Computed values

formula; space group; case; theory; remark; result; lab value
Lu3Ni7B2(0001) surface; No. 194; no spin; DFT-r2SCAN; -; surface energy 1.93 J m⁻²; -
NiIrWO6; No. 35; -; DFT-r2SCAN; -; "modulus of elasticity in shear 86 GPa; elastic modulus 228 GPa"; -
AlMoO3(0001) surface; No. 148; -; r²SCAN+U; -; surface energy 1.75 J m⁻²; -
Ba5O4; I4/m; (100) surface; DFT-r2SCAN; -; surface energy 0.31 J m⁻²; -
SnIrTe; No. 14; -; r²SCAN+rVV10; -; formation energy from the elements -0.40 eV per atom; -
Ba2As; No. 166; -; r²SCAN+rVV10; the magnetic order is undecided; magnetization M 0.30 μB per atom; -
K2Ca7; P-3m1; -; r²SCAN+rVV10; -; "D_calc 1.41 g/cm3; energy above the lowest-energy combination of other phases 45 meV/atom; cohesive energy 1.88 eV per atom; D(EF) 1.10 per eV per atom"; -
Cs5LaBi4Te10; Cmcm; neutral Te vacancy, Te-rich; r²SCAN+rVV10; -; formation energy 2.37 eV; -
Zn2Ti4N3; P-3m1; (0001) surface, sites: 2; RPA, on RPBE's structures; -; adsorption energy of CO in the random phase approximation -0.23 eV; -
beryllium iodide; No. 72; -; HSE06+D3; -; cell volume per atom 32.0 Å^3/atom; volume 34.29 Å³/atom (diffraction)
LaNi2Si2; I4/mmm; (103) surface, no spin; DFT-r2SCAN; -; WF 3.61 eV; -
Ti2TaP6SeO24; No. 146; -; r²SCANh; -; "calculated minimum direct band gap 1.93 eV; D_calc 3.46 g/cm3"; -
Sr24AgSi7O8; Pm; -; r²SCAN+rVV10; -; "modulus of elasticity in shear 36 GPa; elastic modulus 87 GPa"; -
dibarium nitride; No. 166; -; r²SCAN+rVV10; -; "interlayer slip barrier per unit area 0.13 meV/Å^2; interlayer slip barrier (harder-to-shear interface if there are two) 0.13 meV/Å^2"; -
HfC3; No. 147; -; DFT-r2SCAN; -; cell volume per atom 10.2 Å^3/atom; -
Ag2MgGeSe4; No. 82; -; DFT-HSE06; -; calculated band gap Eg 1.58 eV; -